Computed values

Compound; Symmetry; System; Method; Result; measured
Zr5Te2Se2; C2/m; +1% (100) biaxial strain; DFT (LDA); "cell length a 14.64 Å; b-axis lattice constant 3.730 Å; c-axis length 10.19 Å; volumetric mass density 7.126 g/cm³; mean distance to the closest neighbouring atom 2.776 Å; shortest Se nearest-neighbour distance 2.716 Å"; -
ordered Bi2S1.5Te1.5; R3m; [1-100] axis strained uniaxially by -2%; PBE+D3(BJ); "cell length a 4.130 Å; c-axis length 58.12 Å; volumetric mass density 7.535 g/cm³; mean distance to the closest neighbouring atom 2.938 Å; shortest Te nearest-neighbour distance 3.008 Å; maximum first-shell Te–neighbour separation r_max 3.030 Å"; -
paraelectric lithium niobate; -; -; DFT (LDA); "cell length a 5.120 Å; c-axis length 13.55 Å; volumetric mass density 4.790 g/cm³; mean distance to the closest neighbouring atom 1.930 Å"; "a = 5.138, c = 13.499 Å (diffraction); LiNbO3 (R3c): density 4.6 g/cm³"
Sc3Si2N3O4; I-4m2; -; DFT (r2SCAN); "cell length a 3.496 Å; c-axis length 18.60 Å; volumetric mass density 4.341 g/cm³; mean distance to the closest neighbouring atom 1.914 Å"; -
TaWS3Te; P3m1; -; rev-vdW-DF2; "cell length a 3.336 Å; c-axis length 12.60 Å; volumetric mass density 8.047 g/cm³; mean distance to the closest neighbouring atom 2.502 Å"; -
scandium lead niobium oxide ScPb2NbO6; Pmm2; [010] axis strained uniaxially by -1.6%; DFT (r2SCAN); "cell length a 4.021 Å; b-axis lattice constant 7.959 Å; volumetric mass density 7.741 g/cm³; mean distance to the closest neighbouring atom 2.035 Å; maximum first-shell Nb–neighbour separation r_max 2.037 Å; average strain perpendicular to the loading direction 0.750 %"; -
hcp Ir; P63/mmc; -1% biaxial strain in the (0001) plane; DFT (PBE); "cell length a 2.722 Å; c-axis length 4.497 Å; volumetric mass density 22.13 g/cm³; mean distance to the closest neighbouring atom 2.722 Å; shortest Ir nearest-neighbour distance 2.722 Å; maximum first-shell Ir–neighbour separation r_max 2.743 Å"; unstrained Ir (cubic, Fm-3m): density 22.5 g/cm³
Au-Ag-Pb compound AuAgPb3; C2; [001] axis strained uniaxially by -1.5%; DFT (r2SCAN); "cell length a 11.48 Å; b-axis lattice constant 6.789 Å; c-axis length 6.858 Å; volumetric mass density 11.69 g/cm³; mean distance to the closest neighbouring atom 2.921 Å; shortest Pb nearest-neighbour distance 2.889 Å"; -
B2 AgZn; -; -; DFT (PBEsol); "cell length a 3.115 Å; volumetric mass density 9.520 g/cm³; mean distance to the closest neighbouring atom 2.698 Å"; a = 3.15 Å (β, CsCl type)
ordered Hf0.5Ti0.5O2; P-42_1m; -0.8% (110) biaxial strain; DFT (PBE); "cell length a 4.751 Å; c-axis length 6.165 Å; volumetric mass density 6.931 g/cm³; mean distance to the closest neighbouring atom 1.977 Å; shortest Ti nearest-neighbour distance 1.941 Å; maximum first-shell Ti–neighbour separation r_max 2.037 Å"; unstrained Hf0.5Ti0.5O2 (Pbcn): density 7.21 g/cm³
TaIrS4; Pmn21; -; PBE+D3(BJ); "cell length a 3.461 Å; b-axis lattice constant 11.23 Å; c-axis length 11.48 Å; volumetric mass density 7.460 g/cm³; mean distance to the closest neighbouring atom 2.391 Å; shortest S nearest-neighbour distance 2.345 Å"; -
PtCo3SnS2; R-3m; +0.8% uniaxial strain along [0001]; DFT (PBEsol); "cell length a 5.163 Å; c-axis length 13.21 Å; volumetric mass density 9.060 g/cm³; mean distance to the closest neighbouring atom 2.276 Å; shortest Co nearest-neighbour distance 2.138 Å; maximum first-shell Co–neighbour separation r_max 2.138 Å"; -